We ran PBE on trigonal W2Mo (space group P-3m1) (biaxial ε_∥ = +1.5%, (0001) plane) and found that its calculated E_g is 0.00 eV.
We ran GFN1-xTB (tight binding) on Bi2Se (space group P-3m1) (+3.6% uniaxial strain along [11-20]) (remark: doubtful: it relaxed to a cell whose proportions differ from the given one's by over 8%) and found that its volume is 28.6 A^3/atom.
We ran PBE on cubic lanthanum chromite (remark: not the ground state) and found that its calculated density is 6.698 g cm⁻³, its average nearest-neighbor distance is 2.110 Å, its cell parameter a is 3.898 Å and its average of the 6 shortest interatomic distances from the Cr site is 1.949 Å. When it is measured, a = 3.9 Å (diffraction). When LaCrO3 (Pnma) is measured, the density is 6770 kg/m³ (298 K, theoretical density from lattice constants).
We ran r²SCAN on hexagonal close-packed palladium and found that its volume is 15.0 A^3/atom. Experimentally, Pd (Fm-3m) has a volume of 14.71 Å³/atom (diffraction).
When monoclinic Li2GeS3 (lithium metathiogermanate) (space group Cc) (+2.25% [001]/[010] shear strain) is calculated with PBE+D3(BJ) (remark: doubtful), the hole effective mass (harmonic mean over directions) is 0.830 m0.
When tetragonal TaNi3 (space group I4/mmm) (in the TaPd3 lattice) is calculated with PBEsol, the average nearest-neighbor distance is 2.739 Å and the average of the 12 shortest interatomic distances from the Ni site is 2.764 Å.
We ran PBE on monoclinic ordered Zr0.25Ti0.75GeSi (space group C2) and found that its mean density of states in a window of roughly ±0.4 eV centred on E_F is 0.371 states/eV per atom.
When orthorhombic AlOI (aluminum oxyiodide) (space group Pmmn) is calculated with PET-OMAD-S+D3(BJ) (machine-learned potential), the Hill shear modulus is 30.80 GPa, the Young's modulus E in the Hill approximation is 77.42 GPa and the Poisson's ratio (Voigt–Reuss–Hill average) is 0.257.
We ran PBE on orthorhombic MgRuO3 (space group Pnma) and found that its magnetization M is 0.02 μ_B/atom.
We ran Tersoff (force field) on hexagonal SiO2 (silica) (space group P6222) (biaxial ε_∥ = -2.4%, (0001) plane) and found that its volume is 14.0 A^3/atom. Experiment gives unstrained SiO2 (P6222) a volume of 13.23 Å³/atom (diffraction).
When rhombohedral HfSi5N8 (space group R-3m) is calculated with PBEsol, the calculated density is 5.580 g cm⁻³, the average nearest-neighbor distance is 1.842 Å, the cell parameter a is 5.635 Å, the lattice constant c is 13.99 Å and the average of the 6 shortest interatomic distances from the Hf site is 2.075 Å.
We ran MEAM (force field) on rhombohedral MnFe3 (space group R-3m) (biaxial ε_∥ = -1%, (11-20) plane) and found that its volume is 11.7 A^3/atom.
When monoclinic ordered Ta0.25Nb0.75Si0.75Ge0.25 (space group Pm) ([001] axis strained uniaxially by -1.2%) is calculated with r²SCAN, the maximum distance from Ta to its first-shell neighbors is 2.771 Å and the avg. transverse strain ε_T is 0.469 %.
When a sheet of Ta3S5Te (+2% biaxial strain in its plane) is calculated with PBE, the average nearest-neighbor distance is 2.486 Å, the geometric thickness (center to center of the outermost atoms) is 3.436 Å, the distance from tantalum to the closest atom in its first coordination shell is 2.380 Å and the maximum distance from Ta to its first-shell neighbors is 2.622 Å.
We ran r²SCAN on TaMo2N3 (space group P-3m1) (at 6 GPa) and found that its relative volume variation is -1.699 %.
When chalcopyrite cadmium silicon phosphide (in the CdSiAs2 lattice) is calculated with r²SCAN, the calculated E_g is 1.52 eV. Experimentally, unstrained CdSiP2 (I-42d) has a band gap of 2.2 eV.
When wurtzite boron phosphide (at 7.5 GPa) is calculated with HSE06@PBE, the calculated minimum vertical band gap is 3.615 eV. Measurements on BP (F-43m) find a smallest direct gap of 4.25 eV (film, photo- and electroreflectance).
We ran CHGNet 0.3.0 (machine-learned potential) on tetragonal HfWTi2O8 (space group P-4m2) and found that its lowest q = 0 optical phonon frequency ν_opt (minus sign if imaginary) is -193.2 cm^-1.
When tetragonal YOCl (space group P4/nmm) is calculated with PET-OMat-S (machine-learned potential), the Hill shear modulus is 30.02 GPa, the Young's modulus E in the Hill approximation is 79.03 GPa, the C11 is 150.1 GPa, the C12 is 55.64 GPa, the C13 is 57.61 GPa and the C33 is 65.96 GPa.
We ran r²SCAN+rVV10 on trigonal In2O3 (indium oxide) (space group P3121) (biaxial ε_∥ = +1%, (11-20) plane) and found that its calculated minimum vertical band gap is 0.864 eV. As measured, unstrained In2O3 (cubic, Ia-3) has a band gap of 2.8 eV (direct).
We ran PBE on hexagonal ZrNbN2 (space group P-6m2) and found that its mean density of states in a window of roughly ±0.2 eV centred on E_F is 0.394 states/eV per atom and its ⟨v_F⟩ is 4.170 10⁵ m/s.
When orthorhombic WSnS4 (space group Pmma) ([010] axis strained uniaxially by +1%) is calculated with LDA (remark: doubtful), the mean density of states in a window of roughly ±0.4 eV centred on E_F is 0.317 states/eV per atom.
We ran LDA (VWN) on tetragonal ordered Ta0.5Nb1.5CN (space group I4/mmm) (biaxial ε_∥ = -1.5%, (001) plane) and found that its mean density of states in a window of roughly ±0.2 eV centred on E_F is 0.400 states/eV per atom.
We ran SevenNet-0+D3(BJ) (machine-learned potential) on monoclinic Mg2CdSnO4 (space group Pm) (at 2 GPa) and found that its volume is 12.5 A^3/atom.